Crystal & Symmetry & System & Theory & Remark & Result & expt. \\
\hline
orthorhombic Zr₃AlN & Cmcm & - & r2SCAN meta-GGA & - & theoretical density 5.973 g cm⁻³; average distance from each atom to its closest neighbor 2.395 Å; unit-cell parameter a 3.372 Å; lattice parameter b 11.54 Å; length of lattice vector c 8.987 Å; mean separation ⟨d⟩ between zirconium and its 2 closest neighbors 2.278 Å & a = 3.369, b = 11.498, c = 8.982 Å (single crystal, single-crystal X-ray diffraction, on the paper's own axes) \\
tetragonal UFe₂Si₂ & I4/mmm & - & DFT (PBEsol) & - & unit-cell parameter a 3.904 Å; length of lattice vector c 9.152 Å; theoretical density 9.666 g cm⁻³; average distance from each atom to its closest neighbor 2.393 Å; minimum distance between any two atoms 2.239 Å & a = 3.951, c = 9.53 Å (ThCr2Si2 type) \\
Au2SnBi & Pmmn & (100) surface, 11.0 Å film & HSE06 hybrid DFT & doubtful & electronic density of states near the Fermi level (within about 0.2 eV) 0.337 states/eV per atom & - \\
MoAl & Fd-3m & (110) surface, 8.7 Å film & DFT-LDA & - & electron work function 5.0 eV & - \\
tetragonal SrNb₅O₈ & P4/m & substitutional tantalum on the niobium site (4-fold site), sublattice concentration 1/10 & DFT (PBEsol) & - & ΔE_sub -0.1 eV & - \\
(010)-oriented orthorhombic NiTi surface & Pnma & 6.1 Å thick layer & r2SCAN meta-GGA & - & average distance from each atom to its closest neighbor 2.426 Å; slab thickness d between the centres of the outermost atoms 3.930 Å; minimum distance between any two atoms 2.385 Å & - \\
hexagonal Au₂Ga₂Sn & P6₃/mmc & substitutional silicon on the gallium site, sublattice concentration 1/12 & TM & - & electronic density of states near the Fermi level (within about 0.4 eV) 0.325 states/eV per atom & - \\
tetragonal Ti₂Fe & I4/mmm & - & DFT-LDA & - & electronic density of states near the Fermi level (within about 0.2 eV) 1.215 states/eV per atom; mean Fermi velocity ⟨v_F⟩ 2.368 10⁵ m/s & - \\
tetragonal Pb & I4₁/amd & - & MS2 & - & volume per atom 31 Å^3/atom & Pb (Fm-3m): volume = 30.32 Å³/atom (diffraction) \\
SbAsTe3 & Pnma & sheet, 1 layer & r2SCAN+D3(BJ) & - & energy of cleavage 0.4 J m⁻² & - \\
ZrTi3Au4 & P4mm & - & BEEF-vdW & - & electronic density of states near the Fermi level (within about 0.4 eV) 0.624 states/eV per atom & - \\
(100)-oriented tetragonal AgAl surface & P4/mmm & 4.3 Å thick layer & vdW-DF & doubtful: it includes the strain energy of another functional's geometry & E_surf 0.8 J m⁻² & - \\
(100)-oriented tetragonal Pt₄Ni₃Ga surface & I4/mmm & 7.7 Å thick layer & HSE12s & - & calculated E_gap 0.0 eV & - \\
tetragonal Sc₂SbTe & P4/mmm & substitutional sulfur on the tellurium site, sublattice concentration 1/8 & HSE06 hybrid DFT & doubtful & electronic density of states near the Fermi level (within about 0.4 eV) 0.354 states/eV per atom & - \\
cubic Ba₃SiO₅ & P-43m & - & HSE06 hybrid DFT & - & calculated maximum gap around the Fermi energy 4.426 eV; calculated energy separation between the highest filled and lowest empty states 4.426 eV & - \\
Au₂InSn & - & film, in (11-20) orientation,, ~8 Å thick, indexed on the ordered crystal's axes, outermost In replaced by Ag & r2SCAN meta-GGA & - & electron work function 4.5 eV & - \\
orthorhombic EuIrPt & Imma & - & mBEEF & doubtful: it includes the strain energy of another functional's geometry & EuPt₂–EuIr₂ mixing energy (Fd-3m endmembers as reference) 10.55 meV per atom & - \\
orthorhombic SrEu₃Mg₄Bi₈ & Amm2 & - & DFT (PBEsol) & - & theoretical density 8.207 g cm⁻³; average distance from each atom to its closest neighbor 3.149 Å; unit-cell parameter a 6.480 Å; lattice parameter b 6.480 Å; length of lattice vector c 22.29 Å; mean separation ⟨d⟩ between europium and its 12 closest neighbors 3.542 Å & - \\
Y3RuO6 & R-3 & neutral Y-on-Ru antisite (site 1 of 2), 40-atom cell, from the pure elements & MACE-MPA-0 (machine-learned potential) & doubtful: it relaxed to a cell whose proportions differ from the given one's by over 8% & E_form -5.9 eV & - \\
SiS₂ & - & film, in (010) orientation,, ~12 Å thick, outermost S replaced by Se & HSE06 hybrid DFT & - & ionisation energy 7.0 eV & - \\
MgNiSn2 & Cmmm & (100) surface, 9.2 Å film & DFT (PBEsol) & doubtful & electronic density of states near the Fermi level (within about 0.2 eV) 0.579 states/eV per atom & - \\
Mg4Zn4SeTe7 & Pmm2 & - & B3LYP & - & volume per atom 32 Å^3/atom & - \\
trigonal CdHgSSe & P3m1 & substitutional phosphorus on the sulfur site (next to 4 Cd), sublattice concentration 1/9 & PET-OMat-S+D3(BJ) (machine-learned potential) & - & ΔE_sub 2.2 eV & - \\
(110)-oriented NaCl-type PuBi surface & - & 8.9 Å thick layer & PET-OMat-S (machine-learned potential) & not the ground state & E_surf 0.8 J m⁻² & - \\
FeVO4 & I-4m2 & - & LDA+U & - & maximum site-projected spin moment 4.127 μ_B & FeVO4 (P-1): ordered moment = 4.51 μB (for Fe, the largest of three sites, along the ellipse's major axis, at 2 K, by neutron diffraction) \\
γ-Mg₂GeO₄ & - & substitutional selenium on the oxygen site, sublattice concentration 1/32 & r2SCAN meta-GGA & - & calculated maximum gap around the Fermi energy 2.396 eV; calculated energy separation between the highest filled and lowest empty states 2.396 eV & Mg2GeO4 (spinel, Fd-3m): optical gap = 5.1 eV (film, spectroscopic ellipsometry) \\
Rb2TiCl4Br2 & I4/mmm & (100) surface, 7.1 Å film & DFT (PBEsol) & - & E_surf 0.1 J m⁻² & - \\
Mg2PtSn & P63/mmc & (11-20) surface, 11.5 Å film & HSE06 hybrid DFT & doubtful & electronic density of states near the Fermi level (within about 0.2 eV) 0.198 states/eV per atom & - \\
(11-20)-oriented hexagonal LaPdAs surface & P6₃/mmc & 6.5 Å thick layer & r2SCAN meta-GGA & - & E_surf 1.3 J m⁻² & - \\
Hf3Ti2In3 & P63/mcm & (10-10) surface, 14.2 Å film & r2SCAN+SOC & doubtful: it includes the strain energy of another functional's geometry & E_surf 1.7 J m⁻² & - \\
tetragonal UPS & P4/nmm & substitutional chlorine on the sulfur site, sublattice concentration 1/8 & DFT (PBEsol) & - & unit-cell parameter a 3.721 Å; length of lattice vector c 7.783 Å; ⟨d⟩ from the doped site to its 5 NNs 2.776 Å; volumetric strain based on volume per atom 0.801 % & - \\
(100)-oriented tetragonal Mn₂Zr₂CGe₂ surface & I4/mmm & 7.6 Å thick layer & HSE03 & - & electron work function 4.0 eV & - \\